{"formula": "Ca14CdZnO16", "sg": "Pmmm, orthorhombic", "xc": "r2SCAN+U", "atomic volume [Å³/atom]": 13}
{"formula": "Y4Si3Se", "sg": "I4/mmm, tetragonal", "xc": "DFT (r2SCAN)", "atomic volume [Å³/atom]": 25}
{"formula": "Li3AlH6", "sg": "R-3", "xc": "DFT (r2SCAN)", "atomic volume [Å³/atom]": 9, "expt.": "volume 8.94 Å³/atom (diffraction)"}
{"formula": "Cu2SnBr6", "sg": "R-3, rhombohedral", "xc": "hybrid DFT (HSE06)", "atomic volume [Å³/atom]": 32}